DFT results

Crystal & Symmetry & Case & Theory & Result & expt. \\
\hline
CrNbRuSe$_6$ & P-1, triclinic & - & r2SCAN+rVV10 & density 6.29 g/cm³; energy relative to the most stable decomposition products 46 meV/atom; cohesive energy of the solid 4.43 eV/atom; D(E$_F$) 0.33 per eV per atom & - \\
BaAu$_2$SiS$_4$ & P422, tetragonal & - & DFT-r2SCAN & cell volume per atom 24.4 Å3/atom & - \\
Hf$_5$Ti$_2$B$_2$ & Pmn2$_1$, orthorhombic & - & DFT-r2SCAN & density 10.97 g/cm³; energy relative to the most stable decomposition products 46 meV/atom; cohesive energy of the solid 6.30 eV/atom; D(E$_F$) 0.57 per eV per atom & - \\
CoFe$_4$F$_{15}$ & P2$_1$/m, monoclinic & - & r2SCAN+U & cell volume per atom 13.9 Å3/atom & - \\
ZnFe$_3$N$_4$ & P-43m, cubic & double counting: following, bands: pbesol, kelvin: 600 & PBEsol+DMFT at 600 K, paramagnetic & E$_g$ (DMFT, paramagnetic) 0.0 eV; largest dynamically screened local magnetic moment along a single axis in the paramagnetic phase (DMFT) 3.90 Bohr magnetons; highest DMFT-calculated instantaneous local moment along the quantization axis 4.02 Bohr magnetons & - \\
copper dichloride & I4$_1$/a, tetragonal & - & r2SCAN+U & maximum local moment m$_{max}$ 0.59 Bohr magnetons; saturation magnetic polarisation J$_s$ 0.18 T; energy of the lowest non-ferromagnetic order relative to the ferromagnetic state 3 meV per magnetic atom & CuCl2 (monoclinic layered, C2/m): ordered moment = 0.5 μB (for Cu, 2 K, neutron powder diffraction) \\
Au$_2$SnMoS$_6$ & P1, triclinic & - & r2SCAN+rVV10 & cell volume per atom 23.0 Å3/atom & - \\
Na2AlO(BO3) & Pna21 & - & DFT-r2SCAN & cell volume per atom 12.3 Å3/atom & - \\
FeHgSn$_2$ & P-6m2, hexagonal & - & DFT-r2SCAN & density 9.16 g/cm³; energy relative to the most stable decomposition products 119 meV/atom; cohesive energy of the solid 2.79 eV/atom; D(E$_F$) 0.35 per eV per atom & - \\
Al5BiP4 & I-4 & - & r2SCAN+rVV10 & calculated band gap 1.52 eV & - \\
lithium gallium disulfide & Pca2$_1$, orthorhombic & - & r2SCANh & calculated band gap 4.35 eV & LiGaS2 (orthorhombic Pna21): band gap = 4.15 eV (single crystal, optical absorption) \\
PaNiSn(100) surface & F-43m, cubic & - & DFT-r2SCAN & workfunction 3.83 eV & - \\
Ca$_2$VO$_4$F & C2/c, monoclinic & - & DFT-r2SCAN & density 3.08 g/cm³; cohesive energy of the solid 5.96 eV/atom & - \\
Mg2TiNbO5N & P-1 & - & DFT-r2SCAN & cell volume per atom 10.8 Å3/atom & - \\
Ti$_4$VN$_4$ & I4/m, tetragonal & - & DFT-r2SCAN & shear modulus G 155 GPa; Young's modulus E 377 GPa & - \\
Hf2NbO6 & P21/c & - & DFT-r2SCAN & density 8.68 g/cm³; energy relative to the most stable decomposition products 27 meV/atom; cohesive energy of the solid 7.46 eV/atom & - \\
spinel tritin tetranitride & Fd-3m, cubic & - & DFT-r2SCAN & E$_{form}$ 0.08 eV/atom & - \\
ZrTiCrMn$_3$(10-13) surface & P6$_3$mc, hexagonal & - & DFT-r2SCAN & γ$_{surf}$ 2.04 J m-2 & - \\
SrZrNSF & P4/nmm, tetragonal & - & DFT-r2SCAN & density 4.18 g/cm³; energy relative to the most stable decomposition products 35 meV/atom; cohesive energy of the solid 5.94 eV/atom & - \\
LiNi$_2$Fe$_3$O$_4$(BO$_3$)$_2$(201) surface & Pbam, orthorhombic & - & r2SCAN+U & γ$_{surf}$ 0.94 J m-2 & - \\
TiVBe$_4$ & F-43m, cubic & - & DFT-r2SCAN & cell volume per atom 10.5 Å3/atom & - \\
Sb$_2$Po$_2$Se & R-3m, rhombohedral & - & HSE06 with spin-orbit coupling & HSE06+SOC band gap 0.00 eV; signed inversion gap at the HSE06 level (positive if normal, negative if inverted) -0.85 eV & - \\
BiGaO$_3$ & Amm2, orthorhombic & - & DFT-r2SCAN & density 7.89 g/cm³; cohesive energy of the solid 4.38 eV/atom & - \\
Zr$_2$Fe$_3$Os & P6$_3$/mmc, hexagonal & - & r2SCAN+rVV10 & density 9.82 g/cm³; energy relative to the most stable decomposition products 34 meV/atom; cohesive energy of the solid 6.16 eV/atom; D(E$_F$) 0.53 per eV per atom & - \\
Co$_3$Ni$_3$C(2-1-12) surface & P31m, trigonal & - & DFT-PBEsol & γ$_{surf}$ 2.47 J m-2 & - \\
Ni$_{16}$OS$_{15}$ & P-6m2, hexagonal & - & DFT-r2SCAN & bulk modulus 116 GPa & - \\
CuIn$_3$Te$_5$ & Cc, monoclinic & - & r2SCAN+rVV10 & calculated direct band gap 0.67 eV & - \\
Be5CN2 & R-3m & - & DFT-r2SCAN & calculated band gap 1.45 eV & - \\
In$_4$C$_4$PH$_{12}$ClF$_{12}$ & Cm, monoclinic & - & DFT-r2SCAN & density 3.60 g/cm³; cohesive energy of the solid 3.90 eV/atom & - \\
RuNbO5 & P-1 & - & HSE06+D3 & net magnetic moment μ 0.00 Bohr magnetons per atom & - \\
In$_2$GeO$_2$ & P2$_1$/m, monoclinic & - & DFT-r2SCAN & cell volume per atom 22.0 Å3/atom & - \\
Hg$_2$SnS$_4$ & P-42m, tetragonal & - & G0W0@r2SCAN (with r2SCAN's spin-orbit coupling added) & minimum vertical band gap from one-shot GW with spin-orbit coupling 1.77 eV; calculated difference between the direct and fundamental band gaps (G0W0+SOC) 0.00 eV & - \\